compound & symmetry & system & functional & remark & result & measured \\
\hline
SnHf$_{2}$SiO$_{8}$ & I$\bar{4}$m2, No. 119 & - & MACE-MPA-0+D3(BJ) (machine-learned potential) & - & frequency of the lowest Γ-point optical mode (negative values denote imaginary frequencies) 58.02 1/cm & - \\
PdCo & P$\bar{6}$m2, No. 187 & +1.5% uniaxial strain along [0001] & MACE-MPA-0 (machine-learned potential) & - & frequency of the lowest Γ-point optical mode (negative values denote imaginary frequencies) 118.3 1/cm & - \\
Zr$_{5}$CN$_{4}$ & R$\bar{3}$m, No. 166 & - & LDA & doubtful: it includes the strain energy of another functional's geometry & formation energy -2.14 eV per atom & - \\
MoWO$_{6}$ & P2$_{1}$, No. 4 & - & GGA-PBE & doubtful: it includes the strain energy of another functional's geometry & formation energy -2.03 eV per atom & - \\
YSc3AlN5 & Cm & - & PET-OMAD-S (machine-learned potential) & - & B$_{0}$ 189 GPa & - \\
Zn2STe & P3m1 & - & PET-OMAD-S (machine-learned potential) & - & formation energy -0.54 eV per atom & - \\
InI & - & two-dimensional structure & HSE06@PBE & - & theoretical bandgap energy 2.72 eV & - \\
ZnCdPt$_{2}$ & P4/mmm, No. 123 & - & GGA-PBEsol & - & average DOS within approximately ±0.2 eV of the Fermi level 0.239 states/eV per atom; average Fermi velocity 10.24 10⁵ m/s & - \\
Li$_{2}$H$_{2}$PCl & Amm2, No. 38 & - & r²SCAN+D3(BJ) & - & average DOS within approximately ±0.2 eV of the Fermi level 0.089 states/eV per atom & - \\
Ti2ZrSnO8 & I-4 & -1.2% uniaxial strain along [001] & GGA-PBEsol & - & E$_{strain}$ 1.201 meV atom⁻¹; uniaxial normal stress (compression negative) -2.678 GPa & - \\
cubic perovskite GaLaO$_{3}$ & - & - & GGA-PBEsol & - & lattice parameter along the a axis 3.868 Å; D$_{calc}$ 7.365 g/cm³; avg. NN distance r$_{NN}$ 2.094 Å; minimum distance from Ga to its nearest neighbors 1.934 Å; first-shell Ga bond distance (max.) 1.934 Å & GaLaO3 (perovskite, Pnma): density 7.208 g/cm³ (from unit-cell volume) \\
A15 Nb$_{3}$Ge & - & - & GGA-PBE & - & volume per atom 17.2 Å³ per atom & volume 17.25 Å³/atom (diffraction) \\
BiNbO4 & Cmmm & - & GGA-PBE & - & frequency of the lowest Γ-point optical mode (negative values denote imaginary frequencies) -208.0 1/cm & - \\
Co12Ni10InSi6 & F-43m & - & GGA-PBE & - & magnetic moment 0.58 μB per atom & - \\
MgSn$_{5}$O$_{6}$ & P4mm, No. 99 & - & rev-vdW-DF2 & - & formation energy -1.61 eV per atom & - \\
Pd$_{2}$GeSi & P2$_{1}$/m, No. 11 & - & GGA-PBEsol & - & D$_{calc}$ 8.563 g/cm³; avg. NN distance r$_{NN}$ 2.449 Å; lattice parameter along the a axis 5.624 Å; cell parameter along the b axis 3.505 Å; lattice constant c 6.169 Å; β (conventional cell) 90.02 degrees & - \\
GeSi$_{2}$N$_{4}$ & Pm, No. 6 & -0.75% biaxial strain in the (100) plane & GFN1-xTB (tight binding) & doubtful & electron effective mass m* 1.26 m_0 & - \\
NiHfSi & F$\bar{4}$3m, No. 216 & - & MACE-MPA-0 (machine-learned potential) & - & formation energy -0.77 eV per atom & - \\
Sb$_{2}$RuFeO$_{6}$ & C2/m, No. 12 & - & r²SCAN & - & magnetic moment 0.60 μB per atom & - \\
pyrolusite (MnO$_{2}$) & - & -1% uniaxial strain along [001] & GGA-PBEsol & - & average DOS within approximately ±0.2 eV of the Fermi level 0.253 states/eV per atom; highest spin moment of any atom 2.399 Bohr magnetons; E$_{strain}$ 1.101 meV atom⁻¹; uniaxial normal stress (compression negative) -3.598 GPa & unstrained MnO2 (P42/mnm): ordered moment 2.34 μB (for Mn) \\
NbGaC$_{2}$ & P6$_{3}$mc, No. 186 & on the lattice of GaVC2 & HSE06 & - & theoretical minimum direct energy gap 0.977 eV & - \\
Al$_{2}$In$_{2}$N$_{3}$As & Pm, No. 6 & +1.12% shear strain between [100] and [010] & GGA-PBEsol & - & avg. NN distance r$_{NN}$ 2.034 Å; minimum distance from As to its nearest neighbors 2.342 Å; first-shell As bond distance (max.) 2.554 Å & - \\
Pb$_{2}$Cu$_{2}$Th & P4/nmm, No. 129 & - & r²SCAN+SOC & - & average DOS within approximately ±0.2 eV of the Fermi level 0.291 states/eV per atom & - \\
β1-NiZn & P4/mmm & +3% uniaxial strain along [100] & GGA-PBEsol & - & lattice constant c 3.136 Å; D$_{calc}$ 8.907 g/cm³; avg. NN distance r$_{NN}$ 2.479 Å; minimum distance from Ni to its nearest neighbors 2.479 Å; first-shell Ni bond distance (max.) 2.749 Å; avg. transverse strain ε$_{T}$ -1.158 % & unstrained NiZn (tetragonal, P4/mmm): a = 2.751, c = 3.211 Å \\